Computed values

| Crystal | Symmetry | Method | Result | measured |
|---|---|---|---|---|
| Ag1 Au2 Sr3 | Cmmm, #65 | r2SCAN | Fermi-level DOS including spin-orbit effects 0.69 per eV per atom | - |
| La2Pd3Zn4Al | P-4m2 | r2SCAN | bandwidth of hyperbolic dispersion 0.00 eV; mean imaginary part of the interband dielectric function from 800 to 2500 nm 44 | - |
| Cu1 O3 P1 | R$\bar{3}$, #148 | r2SCAN | ΔE(VB1–VB2) 0.00 eV | - |
| ceria (cerium(IV) oxide) | Fm$\bar{3}$m, #225 | r2SCAN | first-order pressure coefficient of the electronic gap 17.4 meV/GPa; theoretical band gap volume deformation potential -3.34 eV; theoretical derivative of the smallest direct gap with respect to ln V -3.54 eV; K 192 GPa | bulk modulus 220 GPa (powder, high-pressure synchrotron X-ray diffraction) |
| C3 Ni3 Sc4 Y2 | C2/c, #15 | r2SCAN | formation energy -0.44 eV atom⁻¹ | - |
| Ca1 Mn1 P2 V1 | I$\bar{4}$m2, #119 | r2SCAN | reflectance at 450 nm 40 %; reflectance at 550 nm 41 %; reflectance at 633 nm 39 %; reflectance at 650 nm 39 % | - |
| double perovskite Sr$_{2}$FeIrO$_{6}$ | C2/m, #12 | r2SCAN+U | Sr 4d contribution to N(E$_{F}$) in states per eV per Sr atom 0.032; Fe 3d contribution to N(E$_{F}$) in states per eV per Fe atom 0.17; Ir 5d contribution to N(E$_{F}$) in states per eV per Ir atom 1.13; O 2p contribution to N(E$_{F}$) in states per eV per O atom 0.14 | - |
| MnRuPtZn | F-43m | r2SCAN | stiffness coefficient c$_{11}$ 267 GPa; stiffness coefficient c$_{12}$ 164 GPa; stiffness coefficient c$_{44}$ 133 GPa | - |
| Al7 Co2 Mg3 | C2/c, #15 | r2SCAN | formation energy -0.18 eV atom⁻¹ | - |
| Sc2RuInC | P4/mmm | r2SCAN | absorption cross section per unit volume of a small sphere in water from 400 to 700 nm 15 μm²/μm³; absorption cross section per unit volume of a small sphere in water from 700 to 1350 nm 6.2 μm²/μm³ | - |
| Ba2 K2 S6 U1 | C2/m, #12 | r2SCAN+rVV10 | average net Bader charge per K atom 0.82 e; average net Bader charge per Ba atom 1.47 e; average net Bader charge per U atom 2.21 e; average net Bader charge per S atom -1.13 e | - |
| Mo3 Nb1 Ta4 | Pmmm, #47 | r2SCAN | stiffness coefficient c$_{11}$ 336 GPa; stiffness coefficient c$_{12}$ 174 GPa; stiffness coefficient c$_{13}$ 162 GPa; stiffness coefficient c$_{22}$ 286 GPa; stiffness coefficient c$_{23}$ 209 GPa; stiffness coefficient c$_{33}$ 301 GPa | - |
| Hg2 K6 O1 | Fm$\bar{3}$m, #225 | r2SCAN | d$_{NN}$(K–O) 2.57 Å; d$_{NN}$(K–Hg) 3.97 Å | - |
| RbCuSb2Se4·H2O | Pnma | r2SCAN | number of electrons in occupied 4p states per Se atom 4.6; VBM-referenced center of mass of the occupied Se 4p partial DOS -2.88 eV | - |
| B2 Mg1 Rh5 Sc2 | P4/mbm, #127 | r2SCAN | d$_{NN}$(Rh–B) 2.16 Å; d$_{NN}$(Sc–B) 2.64 Å; d$_{NN}$(Mg–Rh) 2.66 Å | - |
| Sr5Bi2O2 | P4/mmm | r2SCAN with spin–orbit coupling | spin-orbit-induced spin splitting in the valence band 0.00 meV; valence-band spin-splitting coefficient α 0.00 eV Å; conduction-band spin splitting Δ$_{c}$ 0.00 meV; spin-splitting parameter α of the conduction band 0.00 eV Å | - |